Computed values

PBEsol predicts that Hf3C2N (space group #139) has a formation energy from the elements of -1.38 eV per atom.
SevenNet-l3i5+D3(BJ) (machine-learned potential) predicts that a neutral F interstitial in Ga3AlN4 (space group P3m1) (32-atom cell, from the pure elements) has an energy of formation of 0.22 eV.
PBE+D3(BJ) predicts that Sb_Te in HfZrSe2Te2 (space group #10) (dopant: Sb, 25%) has a lattice parameter along the a axis of 6.358 Å, a cell parameter along the b axis of 3.709 Å, a c of 6.585 Å, a mean distance between the dopant and its 3 nearest neighbours of 2.901 Å and a volumetric strain based on volume per atom of -2.274 %.
PBE+D3(BJ) gives a sheet of YBi2SbS6 (space group Cm) (1 layer) (remark: doubtful) an E_vac − E_CBM of 4.80 eV.
PBEsol predicts that the (11-20) surface plane of Pb4SnSeTe4 (space group #160) (9.1 Å thick) has a surface energy γ of 0.32 J m-2.
LDA predicts that Br_Te in SnSiTe (space group #129) (site fraction 1/8) has an average DOS within approximately ±0.4 eV of the Fermi level of 0.394 states/eV per atom.
PBEsol gives a slab cut parallel to the (0001) plane of diindium trioxide (In2O3) (t ≈ 10 Å, outermost In atoms replaced with Y) a nearest-neighbor distance averaged over all atoms of 2.104 Å, a thickness between the outermost atoms of 8.316 Å and a nearest-neighbor distance between a substituted site and the rest of the film of 2.053 Å.
PBE gives PtNiSi2 (space group #31) an average DOS within approximately ±0.2 eV of the Fermi level of 0.269 states/eV per atom.
r2SCAN gives xenotime YPO4 (space group I41/amd) a lattice parameter along the a axis of 6.891 Å and a c of 6.029 Å. As measured, it has a = 6.885, c = 5.982 Å.
PBEsol predicts that the (110) surface plane of LiBi (space group #123) (14.1 Å thick) has a workfunction of 3.90 eV.
PBEsol gives the (100) surface of In2PBr (space group Pmn21) (8.3 Å film) a nearest-neighbor distance averaged over all atoms of 2.608 Å, a separation of the film's two opposite outermost atomic planes of 7.302 Å and a minimum nearest-neighbour distance of 2.436 Å.
HSE06 gives neutral v_S (site 1 of 5) in a sheet of In2Ga4SeS5 (cell size N_atoms = 36) a calculated maximum bandgap in the neighbourhood of the Fermi energy of 1.242 eV and a calculated E_LUMO − E_HOMO of 1.242 eV.
revPBE predicts that the (100) surface plane of ZrVP (space group #62) (13.1 Å thick) has an average DOS within approximately ±0.2 eV of the Fermi level of 0.633 states/eV per atom.
r2SCAN predicts that the (11-20) surface plane of MnZnS2 (space group #156) (3.8 Å thick) (remark: not the ground state) has a nearest-neighbor distance averaged over all atoms of 2.278 Å, a separation of the film's two opposite outermost atomic planes of 2.313 Å and a minimum nearest-neighbour distance of 2.255 Å.
PBE gives beta-carborundum a lattice parameter along the a axis of 4.386 Å. In experiments on it, a = 4.359 Å (3C cubic zincblende, powder diffraction reference card).
r2SCAN gives the (001) surface plane of bcc elemental iron (space group #229) (8.5 Å thick) an average DOS within approximately ±0.2 eV of the Fermi level of 0.600 states/eV per atom, a degree of spin polarisation around E_F of -55.44 % and a max. atomic spin moment m_s of 3.182 Bohr magnetons.
PBE predicts that a neutral Nb vacancy (site 2 of 3) in TaNbN2 (space group Pm) (24-atom cell) has an average DOS within approximately ±0.4 eV of the Fermi level of 0.296 states/eV per atom.
EAM (force field) gives the (110) surface plane of Fe2PtPd (space group #47) (4.3 Å thick) a surface energy γ of 2.02 J m-2.
r2SCAN gives P_N in VMoN2 (space group #164) (site fraction 1/18) an average DOS within approximately ±0.4 eV of the Fermi level of 0.447 states/eV per atom.
PBEsol predicts that neutral v_Ge (site 3 of 3) in Sn5SiGe6 (space group #157) (vs. pure elements, 36 atoms/cell) (remark: doubtful: it includes the strain energy of another functional's geometry) has an energy of formation of 2.14 eV.
LDA gives SnPbGe2Se4 (space group #6) (remark: doubtful: the cell and its end members may not have kept one structure) an energy relative to the composition-weighted average of SnGeSe2 and PbGeSe2 in their Pmn21 forms of 3.792 meV atom⁻¹.
PBEsol gives the (11-20) surface of HgCdSTe (space group R3m) (4.4 Å film) an E_vac − E_CBM of 3.55 eV.
WC gives C11b NbSi2 (space group I4/mmm) an average DOS within approximately ±0.4 eV of the Fermi level of 0.343 states/eV per atom.
PBEsol predicts that the (100) surface plane of Cd2ZnS2Se (space group #119) (8.1 Å thick) has a surface energy γ of 0.39 J m-2.